Ag2TeS3 in P-1 by DFT-HSE06 => calculated minimum direct band gap 1.28 eV
Lu2Po2Te in R-3m by HSE06+D3 => calculated minimum direct band gap 1.73 eV, mass per unit volume 9.21 g/cm3
VSbO4 in I41md by r2SCAN+U => calculated minimum direct band gap 1.30 eV
hafnia in P4/nbm by DFT-HSE06 => calculated minimum direct band gap 5.91 eV, mass per unit volume 10.64 g/cm3, ΔE vs. competing phases 58 meV per atom; vs lab value: HfO2 (monoclinic, P21/c): smallest direct gap 5.61 eV (powder, 300 K, diffuse reflectance); HfO2 (phase not stated): density 10.108 g/cm³ (X-ray diffraction)
CsTlWO4 in Pnma by HSEsol => calculated minimum direct band gap 4.93 eV, calculated energy gap including spin-orbit interaction 4.54 eV, mass per unit volume 6.00 g/cm3, ΔE vs. competing phases 3 meV per atom
LuCuTe2 in P3m1 by DFT-HSE06 => calculated minimum direct band gap 2.14 eV
Sr2HgSn in Fm-3m by DFT-HSE06 => calculated minimum direct band gap 0.61 eV, mass per unit volume 6.19 g/cm3, ΔE vs. competing phases -45 meV per atom
Sb2O2S in Pmmn by DFT-HSE06 => calculated minimum direct band gap 3.54 eV
YAg3Cl6 in R3 by DFT-HSE06 => calculated minimum direct band gap 4.06 eV
Li4P2Se6 in C2/m by DFT-HSE06 => calculated minimum direct band gap 2.78 eV
potassium ferrate(V) in P212121 by r2SCAN+U => calculated minimum direct band gap 0.87 eV
Y2NBr3 in C2/m by DFT-HSE06 => calculated minimum direct band gap 3.24 eV
PbThF6 in P-6 by DFT-HSE06 => calculated minimum direct band gap 7.32 eV, mass per unit volume 6.66 g/cm3, ΔE vs. competing phases 11 meV per atom
Cs2HgO2 in I4/mmm by DFT-PBE => calculated minimum direct band gap 2.22 eV
CsAs4O6F in C2/m by DFT-HSE06 => calculated minimum direct band gap 4.36 eV
Ba4Sb2O in I4mm by DFT-HSE06 => calculated minimum direct band gap 1.17 eV
yttria in R-3 by DFT-HSE06 => calculated minimum direct band gap 5.73 eV; vs lab value: Y2O3 (bixbyite, Ia-3): band gap 5.5 eV
Ba2HfSnO6 in P4/mmm by DFT-HSE06 => calculated minimum direct band gap 5.17 eV
Sr4Ni3O9 in P-6 by DFT-r2SCAN => calculated minimum direct band gap 0.81 eV
HgZn2Cl6 in C2/m by DFT-HSE06 => calculated minimum direct band gap 4.35 eV
dipotassium diselenide in P-62m by DFT-PBE => calculated minimum direct band gap 1.21 eV
CsMnO4 in I41/amd by DFT-PBE => calculated minimum direct band gap 2.10 eV
LiCa2AuO4 in P4/mmm by DFT-HSE06 => calculated minimum direct band gap 3.23 eV
LiBePO4 in Cc by DFT-HSE06 => calculated minimum direct band gap 8.03 eV, mass per unit volume 2.63 g/cm3, ΔE vs. competing phases 12 meV per atom
LaBiO3 in P21/m by DFT-HSE06 => calculated minimum direct band gap 4.13 eV, mass per unit volume 7.87 g/cm3, ΔE vs. competing phases 69 meV per atom
Cs2AgGdBr6 in Fm-3m by DFT-r2SCAN => calculated minimum direct band gap 2.93 eV
HoHSe in P-6m2 by DFT-HSE06 (remark: 4f levels left out) => calculated minimum direct band gap 2.82 eV
RbAl2F6 in R-3m by DFT-HSE06 => calculated minimum direct band gap 4.91 eV
TlCrO3 in R3c by DFT-r2SCAN => calculated minimum direct band gap 1.01 eV
Y(BH4)Br2 in C2/c by r2SCAN+rVV10 => calculated minimum direct band gap 4.13 eV
Tl5Se2Br in I4/mcm by HSE06+D3 => calculated minimum direct band gap 0.34 eV, mass per unit volume 9.04 g/cm3, ΔE vs. competing phases -12 meV per atom
Li3NbS4 in I-42m by DFT-HSE06 => calculated minimum direct band gap 3.59 eV